According to GGA-PBE, Sb_{Mg} in MgTe [F-43m, no. 216] (3.7% Sb-doped) has a net spin moment of the cell of 0.997 μB and a largest spin moment on one atom of 0.222 μB.
According to PBE0@PBE, ordered In0.5Ga0.5Se [R3m, no. 160] (remark: doubtful: the step to a band edge, which was taken from another method's bands, may not hold here) has a theoretical band gap of 1.22 eV.
According to rVV10, neutral V_{O} (next to 4 Ge) in ordered Sn0.5Ge0.5O [P4/nmm, no. 129] (32-atom host supercell) has a mean outward shift of the defect site's first shell of neighbours of -0.004 Å and a largest shift of a host atom of 0.049 Å.
At the SevenNet-0 (machine-learned potential) level, B20 CrSi shows a volume of 12.1 Å³/atom. Experimentally, it has a volume of 12.33 Å³/atom (diffraction).
According to r2SCAN meta-GGA, the YAuS2(11-20) surface [P3m1, no. 156] (film 8.8 angstroms in thickness) (remark: doubtful: the cells may differ in a second way, such as a distortion that only some of them made, so their differences needn't come from the stated change) has a surface energy of 0.16 J/m2.
At the r²SCAN+rVV10 level, Au_{Pt} in PtTiSi [F-43m, no. 216] (1 of 8 replaced) shows a theoretical widest gap near the Fermi level of 1.096 eV and a theoretical gap between filled and empty levels of 0.000 eV.
According to AM05, hexagonal ReB2 has a density of states within about 0.4 eV of the Fermi level of 0.211 states/eV per atom.
At the MEAM (force field) level, the (110) surface of fcc Ca [Fm-3m] (5.9 Å film) shows a surface energy of 0.46 J/m2.
At the GGA-PBEsol level, the NiPtSi2(110) surface [Pmc21, no. 26] (film 8.8 angstroms in thickness) (remark: doubtful: it includes the strain energy of another functional's geometry) shows a surface energy of 1.60 J/m2.
At the GGA-PBE level, La_{Y} in CrYO4 [I41/a, no. 88] (1 of 4 replaced) shows a density of states within about 0.4 eV of the Fermi level of 0.344 states/eV per atom, a spin polarisation near the Fermi level of 98.59 %, a net spin moment of the cell of 4 μB and a largest spin moment on one atom of 0.780 μB.
According to PET-OMat-S (machine-learned potential), Al_{Si} in Zn3Si2GeN6 [P31m, no. 157] (1 of 6 replaced) has a substitution energy of -0.47 eV.
At the GGA-PBEsol level, a (010) film of CaMgSi (about 9 Å thick, with Li for the outermost Mg) shows a work function of 3.43 eV.
According to vdW-DF-cx, the delafossite InCuO2(11-20) surface (film 6.7 angstroms in thickness) (remark: doubtful: it includes the strain energy of another functional's geometry) has a surface energy of 1.15 J/m2.
According to GGA-PBE, the ordered Ge0.5SiSn0.5C(100) surface [I-4m2, no. 119] (film 5.3 angstroms in thickness) has a density of states within about 0.2 eV of the Fermi level of 0.488 states/eV per atom.
At the SCAN level, the Al6As5P(10-10) surface [P31m, no. 157] (film 18.1 angstroms in thickness) shows an electron affinity of 3.79 eV.
According to GGA-PBEsol, InCaAs [R3m, no. 160] has a volume of 26.6 Å³/atom.
According to GGA-PBE, C_{N} (next to 1 In, 2 Sc and 3 Y) in ordered YSc0.5In0.5N2 [I-4m2, no. 119] (1 of 16 replaced) has a theoretical widest gap near the Fermi level of 0.479 eV and a theoretical gap between filled and empty levels of 0.000 eV.
According to GGA-PBEsol, zinc blende Si0.5Ge0.5 (remark: doubtful) has an energy of mixing from Ge and Si in the Fd-3m structure of 25.40 meV/atom.
According to SCAN, the Al2BAs3(11-20) surface [P3m1, no. 156] (film 7.7 angstroms in thickness) has an electron affinity of 4.32 eV.
At the GGA-PBEsol level, Ge_{Al} in ordered In0.75Al0.25N [Pm, no. 6] (1 of 4 replaced) shows a substitution energy of 2.54 eV.
According to DFT-LDA, the ordered Ta0.5Nb0.5Ru(110) surface [P4/mmm, no. 123] (film 8.7 angstroms in thickness) has a density of states within about 0.2 eV of the Fermi level of 1.027 states/eV per atom.
At the HSE06@PBE level, cubic AlN [F-43m, no. 216] shows a theoretical smallest direct gap of 5.439 eV. In experiments on AlN (F-43m), the smallest direct gap is 5.93 eV (film, spectroscopic ellipsometry).
According to GGA-PBE, the ordered Hf0.5Zr0.5Si(010) surface [Pmc21, no. 26] (film 15.9 angstroms in thickness) has a mean distance to the nearest neighbour of 2.582 Å, a distance between the film's outermost nuclei of 14.79 Å and a shortest distance between two atoms of 2.424 Å.
At the GGA-PBE level, AlBiLa2O6 [R-3, no. 148] shows an elastic constant C33 of 188.9 GPa, an elastic constant C44 of 32.16 GPa, a Poisson's ratio (Hill average) of 0.337, a longitudinal speed of sound in a polycrystal of 4.983 km/s, a transverse speed of sound in a polycrystal of 2.471 km/s and an elastic Debye temperature of 341.4 K.